formula  space group  system  method  remark  result  measured
intermetallic La₂Rh  Fm3̄m, #225  -  DFT (PBEsol)  -  electronic density of states near the Fermi level (within about 0.2 eV) 1.041 states/eV per atom; mean Fermi velocity ⟨vF⟩ 4.219 10⁵ m/s; C11 109.6 GPa; C12 37.89 GPa; C44 -6.05 GPa  -
Ti3In2  R-3m  -  WC  -  atomic volume 18.3 Å³/atom  -
Zn₆S₅Se  P31m, #157  -  Stillinger-Weber (force field)  -  atomic volume 20.5 Å³/atom  -
Na₂YSbSe₄  P2/m, #10  -  HSE06 hybrid DFT  -  theoretical Eg (direct) 1.927 eV  -
intermetallic RhZnCu₄  F4̄3m, #216  -  HSE06 hybrid DFT  -  electronic density of states near the Fermi level (within about 0.2 eV) 0.368 states/eV per atom; isotropic shear modulus μ (Hill approximation) 46.93 GPa; Hill Young's modulus EH 126.7 GPa; C11 191.5 GPa; C12 114.9 GPa; C44 53.76 GPa  -
ZnCd₂HgS₄ (zinc cadmium mercury sulfide)  P4̄2m, #111  -  r2SCANh  -  atomic volume 23.9 Å³/atom  -
ScLu₂AlO₆ (scandium lutetium aluminum oxide)  C2/m, #12  -  SG4  -  atomic volume 11.0 Å³/atom  -
Li₂CdSiSe₄  I4̄2m, #121  -  r2SCAN meta-GGA  -  atomic volume 23.9 Å³/atom  -
Pb₅SnS₅Te  P3m1, #156  -  DFT (PBEsol)  -  atomic volume 27.1 Å³/atom  -
I₂Br  C2, #5  +1% uniaxial strain along [010]  rVV10  -  energy relative to the unstrained structure 0.026 meV atom⁻¹; σ (uniaxial, tension positive) 0.022 GPa  -
Heusler TiNi2Ga  Fm-3m  -  PET-OMAD-S (machine-learned potential)  -  compression modulus 169 GPa  -
NaLiAg₂HfS₄  P4̄2m, #111  -  r2SCAN+D3(BJ)  doubtful  harmonic average of the effective mass of holes over crystal directions 0.927 m₀  -
Fr2KYI6  Fm-3m  -  LDA+SOC  -  C44 0.63 GPa; Poisson's ratio from the Hill-averaged bulk and shear moduli 0.380  -
In₂Te₃ (indium telluride)  R3̄c, #167  -  r2SCAN meta-GGA  -  atomic volume 32.8 Å³/atom  In2Te3 (F-43m): volume = 35.18 Å³/atom (diffraction)
CdI2-type HfS₂  -  -  rev-vdW-DF2  -  minimum optical phonon frequency ω_min at the Γ point (imaginary modes negative) 148.1 cm-1; orientation-averaged phonon thermal conductivity at room temperature 12.20 W m⁻¹ K⁻¹; lattice thermal conductivity κ⊥ (normal to c) at room temperature 16.95 W m⁻¹ K⁻¹; phonon thermal conductivity along the c-axis at room temperature 2.713 W m⁻¹ K⁻¹; Tr(κL)/3 at room temperature with zero isotopic mass variance 12.29 W m⁻¹ K⁻¹  -
Heusler MnCo₂Si  -  +4.5% biaxial strain in the (110) plane  v2-sregTM  -  theoretical band gap 0.00 eV  unstrained MnCo2Si (full-Heusler, Fm-3m): band gap = 0 eV (metallic, no gap)
Tl2PbI2Cl2  Cm  -  DFT (PBEsol)  -  harmonic average of the effective mass of holes over crystal directions 0.820 m₀; maximum zone-centre vibrational frequency of the computational cell 158.5 cm-1; ΔE_mix vs. C2/m Tl₂PbI₄ and C2/m Tl₂PbCl₄ 13.13 meV atom⁻¹  -
MnP-type NiSi  Pnma  +2.25% uniaxial strain along [010]  rev-vdW-DF2  -  electronic density of states near the Fermi level (within about 0.2 eV) 0.260 states/eV per atom; energy relative to the unstrained structure 2.434 meV atom⁻¹; σ (uniaxial, tension positive) 3.073 GPa  -
HgSnAsSb  I2₁2₁2₁, #24  -  DFT (PBEsol)  without LO-TO splitting  ω_max(Γ) 199 cm-1  -
In₅N₃Sb₂  R3̄m, #166  on the lattice of In5N3As2  PET-OMat-S (machine-learned potential)  -  minimum optical phonon frequency ω_min at the Γ point (imaginary modes negative) 51.73 cm-1  -
AgSbS₃  Cmcm, #63  -  mBEEF  -  atomic volume 23.0 Å³/atom  -
ordered InAs₀.₂₅Sb₀.₇₅  Pmm2, #25  +2% biaxial strain in the (001) plane, other dimensions held  HSE06 hybrid DFT  -  energy relative to the unstrained structure 8.040 meV atom⁻¹; ⟨σ∥⟩ (tension positive) 1.711 GPa  -
SnSi5  C2/m  -  r2SCAN meta-GGA  -  ΔEf 0.08 eV atom⁻¹  -
CaAl₂Se₄ (calcium aluminum selenide)  I422, #97  -  r2SCAN meta-GGA  doubtful  harmonic average of the effective mass of holes over crystal directions 1.005 m₀  -
wurtzite ZnTe  -  +1% biaxial strain in the (11-20) plane  MACE-MPA-0 (machine-learned potential)  -  minimum optical phonon frequency ω_min at the Γ point (imaginary modes negative) 42.98 cm-1  -
intermetallic Ba₆Sr₂CaZn₃  Cmm2, #35  -  PET-OMAD-S (machine-learned potential)  -  compression modulus 13 GPa  -
Zr2TiAuN  P4/mmm  -  r2SCAN meta-GGA  -  electronic density of states near the Fermi level (within about 0.2 eV) 0.434 states/eV per atom; DOS spin polarization near EF 23.96 %; maximum spin magnetic moment on a single atom 0.529 μB  -
4H-SiC  P6₃mc, #186  -3.6% biaxial strain in the (0001) plane  SCAN+rVV10  doubtful: the cell isn't fully relaxed  atomic volume 9.6 Å³/atom  unstrained SiC (24-layer polytype, R3m): volume = 10.37 Å³/atom (diffraction)
intermetallic VRuCo₂  P4/mmm, #123  -  DFT-LDA  -  electronic density of states near the Fermi level (within about 0.2 eV) 0.959 states/eV per atom; mean Fermi velocity ⟨vF⟩ 3.425 10⁵ m/s  -
Al4BSb5  R3m  -  DFT (PBEsol)  without LO-TO splitting  ω_max(Γ) 543 cm-1  -
MoOBr2I2  C2/m  +0.75% biaxial strain in the (001) plane  HSE06 hybrid DFT  -  electronic density of states near the Fermi level (within about 0.2 eV) 0.118 states/eV per atom  -
Rb₂H₂Se  C2/c, #15  on the lattice of Rb2H2Te  r2SCAN meta-GGA  -  minimum optical phonon frequency ω_min at the Γ point (imaginary modes negative) -106.4 cm-1; mean electronic dielectric constant ε∞ 3.054; static refractive index n(0) averaged over directions 1.748  -